With PBE+D3, we obtain for Sn4As3 (tin arsenide) (No. 166) (remark: the same as without the splitting, since it is a metal in PBE+D3) an ω_max(Γ) with LO-TO splitting of 167 1/cm. Calculations on In6S7 (indium sulfide) (No. 11) (at the r²SCAN equilibrium geometry) with G0W0 from r²SCAN yield a calculated min. direct gap of 1.11 eV. As measured, it has a band gap of 0.75 eV (intrinsic dark conductivity). Calculations on InF3 (indium fluoride) (No. 167) with BEEF-vdW, with its ensemble's spread yield a ΔH_f of -2.6 eV/atom. In experiments on InF3 (R-3c), the formation enthalpy is -1189 kJ/mol. With GGA-PBE, we obtain for β-GeS2 (P21/c) (remark: it relaxed far from the starting structure) a mean atomic volume of 32 Å³/atom. As measured, it has a volume of 25.78 Å³/atom (diffraction). With BLYP, we obtain for Ca5(BO3)3F (No. 8) a calculated bandgap of 4.2 eV. With BEEF-vdW, we obtain for α-BeH2 (No. 72) an isotropic shear modulus of 21.3 GPa, a polycrystalline elastic modulus E of 48.5 GPa, a Poisson's ratio of a randomly oriented polycrystal of 0.139, a C11 of 41.6 GPa, a C12 of 0.3 GPa and a C13 of 0.7 GPa. Calculations on NaBa4Sb3O12 (No. 229) with RPBE yield an ion-clamped dielectric constant of 4.41. With HSE, we obtain for GaBr3 (gallium bromide) (No. 14) a calculated min. direct gap of 4.84 eV.